We ran PBE+D3(BJ) on YAH (YAlO₃) and found that its hole mass (harmonic mean over directions) is 1.211 m_e.
We ran PBE on monoclinic MnGaS₂I in No. 10 and found that its hole mass (harmonic mean over directions) is 0.416 m_e and its largest spin moment on one atom is 4.353 μB.
When trigonal ordered WSe₁.₅Te₀.₅ in No. 156 (-3% strain along the [11-20] axis, no transverse cell relaxation) is calculated with optB88-vdW, the hole mass (harmonic mean over directions) is 1.090 m_e, the energy relative to the unstrained cell is 11.56 meV/atom and the uniaxial stress, positive in tension is -5.645 GPa.
We ran r²SCAN on rhombohedral Ag₂Ta₄O₁₁ in No. 167 and found that its hole mass (harmonic mean over directions) is 2.066 m_e.
When 24R-SiC in R3m (-0.5% biaxial strain in the (0001) plane) is calculated with PBEsol, the hole mass (harmonic mean over directions) is 0.711 m_e, the energy relative to the unstrained cell is 0.998 meV/atom and the mean in-plane stress, positive in tension is -3.039 GPa. In experiments on unstrained SiC (phase not stated), the hole mass is 1 m_e (mean value).
When rhombohedral ordered AlAs₀.₅Sb₀.₅ in No. 160 (ε_biax = +1.6% in the (0001) plane, all other strains zero) is calculated with PBE (remark: doubtful: the gap is so narrow that the bands may be inverted), the hole mass (harmonic mean over directions) is 0.151 m_e.
We ran PBE on YGa2AlN4 in R3m (remark: doubtful) and found that its hole mass (harmonic mean over directions) is 0.550 m_e.
When rhombohedral Hf₂IrAgSn₂ in No. 160 (under uniaxial strain of +1.6% in the [1-100] direction) is calculated with LDA, the hole mass (harmonic mean over directions) is 0.409 m_e, the energy relative to the unstrained cell is 2.744 meV/atom and the uniaxial stress, positive in tension is 2.721 GPa.
When tetragonal ScGaAl₂N₄ in No. 111 (+0.75% shear deformation between [001] and [100]) is calculated with PBEsol (remark: doubtful), the hole mass (harmonic mean over directions) is 2.551 m_e.
When monoclinic GeSiAs₂O in No. 9 ((100) in-plane biaxial strain of -2.4%) is calculated with LDA, the hole mass (harmonic mean over directions) is 0.443 m_e.
When InGa4As5 in I-4m2 is calculated with revPBE+D3(BJ) (remark: doubtful: the gap is so narrow that the bands may be inverted), the hole mass (harmonic mean over directions) is 0.049 m_e.
We ran PBE+D3(BJ) on Hf3ZrS4Se4 in P3m1 (+1.6% biaxial strain in the (0001) plane) and found that its hole mass (harmonic mean over directions) is 0.605 m_e, its energy relative to the unstrained cell is 5.245 meV/atom and its mean in-plane stress, positive in tension is 2.304 GPa.
When monoclinic ordered Ge₀.₅Si₀.₅O₂ in No. 5 is calculated with PBE+D3(BJ) (remark: doubtful), the hole mass (harmonic mean over directions) is 3.455 m_e.
When ZrCl4 in P2/c (at 6 GPa) is calculated with r2SCAN+D3(BJ) (remark: doubtful), the hole mass (harmonic mean over directions) is 1.213 m_e.
When tetragonal YAl₂InN₄ in No. 119 is calculated with PBEsol, the hole mass (harmonic mean over directions) is 0.357 m_e.
When h-BN in No. 194 ((0001) in-plane biaxial strain of +2%) is calculated with rev-vdW-DF2 (remark: doubtful), the hole mass (harmonic mean over directions) is 1.183 m_e and the energy relative to the unstrained cell is 22.56 meV/atom.
We ran LDA on tetragonal Sn₅MgO₆ in No. 99 ((001) in-plane biaxial strain of +1.6%) and found that its hole mass (harmonic mean over directions) is 1.556 m_e, its energy relative to the unstrained cell is 4.505 meV/atom and its mean in-plane stress, positive in tension is 2.638 GPa.
When cubic CsPbBr₃ is calculated with PBE, the hole mass (harmonic mean over directions) is 0.182 m_e. When CsPbBr3 (Pnma) is measured, the hole mass is 0.26 m_e (angle-resolved photoelectron spectroscopy).
When a 2D sheet of Zr₃Se₅S (with the lattice vectors of Sn₃Se₅S) is calculated with PBE, the hole mass (harmonic mean over directions) is 0.204 m_e.
When monoclinic MgCdZnO₃ in No. 4 ((001) in-plane biaxial strain of -1.5%) is calculated with PBEsol (remark: doubtful: it relaxed to a cell whose proportions differ from the given one's by over 8%), the hole mass (harmonic mean over directions) is 0.679 m_e, the energy relative to the unstrained cell is 2.635 meV/atom and the mean in-plane stress, positive in tension is -2.213 GPa.
When trigonal Ga₂AlN₃ in No. 156 (ε_biax = -1.5% in the (0001) plane, all other strains zero) is calculated with PBEsol, the hole mass (harmonic mean over directions) is 0.613 m_e, the energy relative to the unstrained cell is 8.040 meV/atom and the mean in-plane stress, positive in tension is -7.810 GPa.
When monoclinic ordered Si₂.₅Ge₀.₅N₄ in No. 9 is calculated with LAK, the hole mass (harmonic mean over directions) is 1.472 m_e.
When YNbO4 in P21/c (-0.5% biaxial strain in the (100) plane) is calculated with LDA, the hole mass (harmonic mean over directions) is 3.836 m_e, the energy relative to the unstrained cell is 0.613 meV/atom and the mean in-plane stress, positive in tension is -1.563 GPa.
We ran r²SCAN on GeSi3O8 in C2 (+2.4% biaxial strain in the (001) plane) and found that its hole mass (harmonic mean over directions) is 2.318 m_e.
We ran r²SCAN on a 2D sheet of BiIn₃Se₃Te₃ (remark: doubtful) and found that its hole mass (harmonic mean over directions) is 0.393 m_e.
When tetragonal CaFCl in No. 129 is calculated with LDA (remark: doubtful), the hole mass (harmonic mean over directions) is 1.307 m_e.
We ran optB88-vdW on monoclinic ZrPtS₄ in No. 12 (under uniaxial strain of +1.6% in the [001] direction) and found that its hole mass (harmonic mean over directions) is 0.783 m_e.
When tetragonal MgSnO₂ in No. 99 is calculated with r2SCAN+rVV10, the hole mass (harmonic mean over directions) is 1.598 m_e.
When tetragonal ordered Zr₀.₂₅Ti₀.₇₅O₂ in No. 115 (under 8 GPa pressure) is calculated with PBE (remark: doubtful), the hole mass (harmonic mean over directions) is 1.778 m_e.
We ran PBE+D4 on monoclinic ZnSiO₃ in No. 8 ((001) in-plane biaxial strain of -1%) (remark: doubtful) and found that its hole mass (harmonic mean over directions) is 1.460 m_e.
When orthorhombic NaLiAl₂O₄ in No. 20 is calculated with PBEsol, the hole mass (harmonic mean over directions) is 2.672 m_e, the shear modulus (Hill average) is 42.95 GPa, the Young's modulus (Hill average) is 110.2 GPa, the Poisson's ratio (Hill average) is 0.284 and the longitudinal speed of sound in a polycrystal is 7.324 km/s.
We ran optB88-vdW on trigonal ordered CdS₀.₅Se₀.₅ in No. 156 ((0001) in-plane biaxial strain of -1%) (remark: doubtful: the differences between the cells may be largely numerical noise or rounding) and found that its hole mass (harmonic mean over directions) is 0.227 m_e.